- the gas-phase ion-pair formation e⁻ + IrCp(C4H6) → IrCp⁻ + 1,3-C4H6⁺ + e⁻, ligand: butadiene: PBE0-D3(BJ)//ωB97X-D3(BJ) (remark: not checked against measurements) thermochemical threshold Eth(0 K) 12.37 eV
- bulk ZnF2 (P42/mnm), etch reaction ZnF2(s) + H(Me2amd)(g) → ZnF(Me2amd)(g) + HF(g) (Me2amd = N,N'-dimethylacetamidinate): rev-vdW-DF2//r2SCAN+rVV10 (remark: only r2SCAN+rVV10 has a lab check's verdict) net reaction energy per atom removed 2.09 eV
- gaseous PH2(iPr), name: isopropylphosphine: binary-encounter-Bethe (BEB) theory on Hartree-Fock orbitals with an ωB97M-V threshold (remark: not checked against measurements) electron-impact TICS at 10 eV 0.139 Å², electron-impact TICS at 12 eV 0.568 Å², electron-impact TICS at 15 eV 1.74 Å², electron-impact TICS at 20 eV 4.58 Å², electron-impact TICS at 30 eV 8.66 Å², electron-impact TICS at 50 eV 11.8 Å²
- gas-phase dissociation SnF4(NMe3)⁻ → SnF4⁻ + NMe3: ωB97M-V//ωB97X-D3(BJ) (remark: not checked against measurements) energy of dissociation at 0 K 0.43 eV
- ullmannite-type PdSbS: r2SCAN a 6.243 Å; vs lab value: a = 6.185 Å
- beta-Ga₂O₃, nearest-neighbor V_O–Hᵢ pair, oxygen site having 3 gallium neighbours, mean distance 1.91 Å, excess of spin-up over spin-down worth 0 μB at charge +3 and 1 μB at charge +2, charge +3 relaxed to a metastable form: r2SCAN (remark: it has rearranged away from the named sites; one charge is never the lowest (negative U); the pair isn't bound at some charges; from an extrapolated curve; such values missed their lab check) relaxation energy in charge state +2, from the equilibrium geometry of charge state +3 1.77 eV
- gas-phase dissociative electron attachment e⁻ + CH2=CMeCOOMe → CH3C(CH2)CO2 + CH3⁻, parent molecule: methyl methacrylate: r2SCAN-D4//ωB97X-D3(BJ) (remark: not checked against measurements) thermochemical threshold Eth(0 K) 3.31 eV
- clean Ru(0001) versus hydroxylated monoclinic ZrO₂(1̄11) with bridging OH at 4.5 per nm², initial uptake of tricarbonyl(trimethylenemethane)ruthenium after the inhibitor bis(dimethylamino)dimethylsilane (100 Pa; a layer with a one-molecule gap in each cell wherever it stays), precursor partial pressure 10 Pa: transition-state theory on optB88-vdW//r2SCAN+rVV10 (no better than guessing on published processes) (remark: r2SCAN+rVV10 missed its lab check on sticking probabilities; first steps on ideal surfaces, not a film's selectivity; the limits are for a further step that takes 1 s or no time; this approach missed its lab check on selectivity; uptake on Ru(0001) may be too high; uptake on ZrO2 is rough) lower bound on the orders of magnitude by which uptake is faster on Ru(0001) than on ZrO₂ at 150 °C 6.7, lower bound on the orders of magnitude by which uptake is faster on Ru(0001) than on ZrO₂ at 250 °C 6.2, upper limit of the log10 uptake-rate ratio Ru(0001)/ZrO₂ at 150 °C 9.3, upper limit of the log10 uptake-rate ratio Ru(0001)/ZrO₂ at 250 °C 8.3
- bare C54-TiSi2(001), etch step HF(g) → F (on 1 Ti) + H (on 1 Si) (HF breaking its H-F bond), 1.57 nm² cell: rev-vdW-DF2//r2SCAN+rVV10 (remark: not checked against measurements; the surface is metastable, as it has a lower form) pre-reaction adsorption energy, negative for a bound state -0.63 eV, energy change from the separated reactants to the product -2.04 eV
- the gas-phase dissociation VOCl3 → VCl3 + O: PBE0-D3(BJ)//ωB97X-D3(BJ) (remark: not checked against measurements) bond dissociation energy D_0 5.22 eV
- amorphous InGaZnO4, O atom (bonded to 1 In, 2 Ga and 1 Zn; 2.85 Å from the defect) at interstitial H (charge +1; as a hydroxyl; nearest metals Zn at 2.3 Å, In at 2.5 Å, Zn at 2.6 Å, Ga at 2.6 Å and Zn at 2.8 Å): LAK on r2SCAN geometries (remark: such values missed their lab check; a learned potential made the glass) nuclear quadrupole coupling constant C_Q of ¹⁷O -1.97 MHz
- gas-phase dissociation Mn(allyl)⁺ → Mn⁺ + allyl: ωB97M-V//ωB97X-D3(BJ) (remark: not checked against measurements) energy of dissociation at 0 K 1.80 eV
- a-In-Zn-O (cation ratio In:Zn = 1:5), O vacancy (charge +1; the missing O was bonded to 1 In and 4 Zn; nearest metals Zn at 2.0 Å, Zn at 2.0 Å, Zn at 2.0 Å, In at 2.5 Å and Zn at 2.7 Å): HSE06 on r2SCAN geometries (remark: not checked against measurements; a learned potential made the glass; it may ionize in a larger cell; this form is never the stable one in HSE06) standard deviation of the complete electron paramagnetic resonance line shape from hyperfine coupling to indium, gallium and hydrogen nuclei 13.7 mT, second-moment width √M2 of the full In, Ga and H ESR hyperfine envelope omitting the nucleus with the largest share of M2 7.8 mT, normalized participation ratio of the spin density (~150-atom cell) 0.087
- gaseous Ru(CO)4(NMe3), name: tetracarbonyl(trimethylamine)ruthenium: ωB97M-V//ωB97X-D3(BJ) (remark: not checked against measurements) IE_v 7.54 eV, adiabatic ionization energy 6.53 eV, AEA to a weakly bound anionic complex of fragments 0.85 eV, vertical photodetachment energy of the anion (loosely associated fragments) 2.42 eV
- gas-phase dissociation GaMe(NH2)2 → Ga(NH2)2 + CH3: PBE0-D3(BJ)//ωB97X-D3(BJ) (remark: not checked against measurements) bond dissociation energy D_0 3.26 eV
- gaseous SiMe3(NEt2), name: (diethylamino)trimethylsilane: ωB97M-V//ωB97X-D3(BJ) N 2p character of the vertically ionized orbital 69 %, C 2p character of the vertically ionized orbital 18 %, H 1s character of the vertically ionized orbital 8 %, rms radius of the hole orbital for vertical ionization 1.7 Å
- free-standing (001) slab of polar orthorhombic (Pca21) HfO₂ with 6 cation layers, Ps along c, 1 × (F⁻ on the + face, H⁺ on the − face) adsorbed per cell of area 26 Å²: r2SCAN+rVV10 (remark: not checked against measurements; sensitive to the arrangement of H; the k-mesh can miss a band edge) ionization energy at the positive polar face 6.31 eV, ionization potential of the negatively polarized surface 6.40 eV, electron affinity (positive polarization face) 2.41 eV, electron affinity χ of the negatively poled surface 2.50 eV, calculated E_gap (counting any surface states) 3.90 eV
- HfCl₃(H₂O)₅⁺ (aq), triangular dodecahedral, 2S+1 = 1: ωB97M-V/SMD//B3LYP-D4 with no outer waters smallest Hf–Cl Wiberg bond index (WBI) 0.64, largest Hf–Cl Wiberg bond order 0.80, lowest Wiberg index between hafnium and an aqua ligand 0.33, greatest Hf–Ow Wiberg index among the water ligands 0.39
- α-quartz SiO2 (P3221), S on O's site next to a vacancy of O, net spin 1 μB at charge -1 and 0 μB at charge -2, in a metastable form at charge -2: DD-r2SCAN (remark: the same atoms are lower as another defect; such values missed their lab check) relaxation energy in charge state -1, from the equilibrium geometry of charge state -2 2.31 eV, SHR in charge state -1, from the geometry of charge state -2 62, effective phonon frequency ħΩ for charge state -1 in the -1/-2 configuration coordinate diagram 33 meV, relaxation energy in charge state -2, from the equilibrium geometry of charge state -1 1.55 eV, SHR in charge state -2, from the geometry of charge state -1 33, effective phonon frequency ħΩ for charge state -2 in the -1/-2 configuration coordinate diagram 40 meV
- C at the Ir(111)/N-terminated wurtzite AlN(0001̄) coincidence interface, solute coverage 1 atom per 0.77 nm², 4:3 coincidence cell, 30° rotation, AlN strained 1% and 1%: r2SCAN (remark: not checked against measurements; an idealized interface, with no sites tried inside the AlN) solute trapping energy at the most stable trap site relative to an interstitial site in bulk Ir, negative if trapped -1.71 eV
- a-In-Ga-O (cation ratio In:Ga = 1:5), Ga atom (neighbours O at 1.83, 1.88, 1.97, 2.01 and 2.04 Å; H at 2.05 Å; nearest metal Ga at 2.98 Å; 2.03 Å from the defect) at an O vacancy holding one H (charge 0; as H on metal; the missing O was bonded to 3 Ga; nearest metals Ga at 1.8 Å, Ga at 2.0 Å, Ga at 2.7 Å, Ga at 3.1 Å and Ga at 3.4 Å): LAK on r2SCAN geometries (remark: a learned potential made the glass; this form is never the stable one in HSE06) s-projected atomic spin population (PAW sphere) 0.005 electrons, p-electron spin moment of the atom within its PAW sphere 0.005 electrons, atomic d spin population ρd within the PAW radius 0.002 electrons
- pseudomorphic V on Ir(100), 1 monolayer: r2SCAN+rVV10 WF 3.95 eV, nearest-neighbour distance between first-layer atoms and substrate Ir atoms 2.56 Å, atoms-in-molecules (AIM) charge per atom of the first layer 0.74 e, surface-layer spin moment per atom, magnitude, from Hirshfeld analysis 2.53 μ_B, surface-layer d-band centre with respect to the Fermi level 0.41 eV
- adsorbed F atom on Rh(111): r2SCAN+rVV10//rev-vdW-DF2 (remark: the same calculation in rev-vdW-DF2 missed its lab check; the slab's lower magnetic state isn't used) ΔE_ads (negative for stable adsorption) -3.75 eV, reaction energy of formation from gaseous HF and gaseous H₂ -0.08 eV
- silicon nitride wet-etch step in which aqueous H₃O⁺ breaks the Si-N bond of the model cluster Si(OH)₃-NH₂ by acid hydrolysis, associative pathway, 6 additional explicit waters, etchant concentration 1 mol/L: ωB97M-V/SMD//B3LYP-D4 (remark: this method missed its lab check) ΔG of the reactant complex vs. separated reactants (25 °C) -15.0 kJ/mol, Gibbs free energy of the first transition state (Si-O bond formation) relative to the separated reactants at 25 °C 2.4 kJ/mol, ΔG(INT1, adduct) at 25 °C relative to separated reactants -18.2 kJ/mol, relative free energy at 25 °C of the adduct formed as the second intermediate, with the sum of the isolated reactants set to zero -9.7 kJ/mol, ΔG(separated reactants → Si-N cleavage TS3) at 25 °C 6.5 kJ/mol, ΔGPC relative to isolated reactants (T = 25 °C) -80.3 kJ/mol